First-principles data

At the PBEsol, at 300 K with vibrations level, B2 TmTl shows an atomic volume at room temperature with phonon contributions (PBEsol) of 25.57 Å³ per atom. Experimentally, it has a volume of 28.05 Å³/atom (diffraction).